Within r2SCAN+rVV10, Pb2PoTe in Fd-3m is found to have a D_calc of 8.86 g cm⁻³, an energy relative to competing phases of 3 meV/atom and a cohesive energy (E_coh) of 3.20 eV atom⁻¹.
Mg8Ti3TaCO7N4 in P3m1 was studied in DFT (r2SCAN), where its cell volume per atom equals 10 A^3/atom.
Ag2MgSnS4 in I-4 was studied in DFT (r2SCAN), where its D_calc equals 4.23 g cm⁻³, its energy relative to competing phases equals 5 meV/atom and its cohesive energy (E_coh) equals 3.48 eV atom⁻¹.
In6IrO12 in R-3 was studied in DFT (r2SCAN), where its D_calc equals 7.66 g cm⁻³, its energy relative to competing phases equals 22 meV/atom and its cohesive energy (E_coh) equals 4.52 eV atom⁻¹.
CsAl2I6F in Pa-3 was studied in DFT (r2SCAN), where its high-frequency dielectric constant ε∞ (r2SCAN) equals 2.77.
CsCu2Br3 in Cmcm (temperature: 600, bands: hse06, doping: 21) was studied in Boltzmann transport at a constant relaxation time (r2SCAN's bands fitted to HSE06's, with spin-orbit coupling), where its (S²σ)_max for hole doping (CRTA, τ = 10 fs, T = 600 K) equals 10.1 μW/(cm K²), its peak thermoelectric power factor (PF) for holes along the most favourable axis at 600 K with a constant relaxation time of 10 fs equals 18.3 μW/(cm K²) and its p-type PF_best/PF_worst at 600 K and the optimal doping for the best axis equals 9.6.
PrFeO4 in P2_1/c was studied in DFT (r2SCAN) (remark: 4f moments left out), where its largest local moment equals 2.15 μB, its μ0M equals 0.00 T and its energy advantage of parallel spin alignment over the best alternative arrangement equals -30.5 meV per magnetic atom.
Experimentally, AuSe (C2/m) has a volume of 23.02 Å³/atom (diffraction). beta-AuSe in C2/m was studied in optB86b-vdW, where its cell volume per atom equals 23 A^3/atom.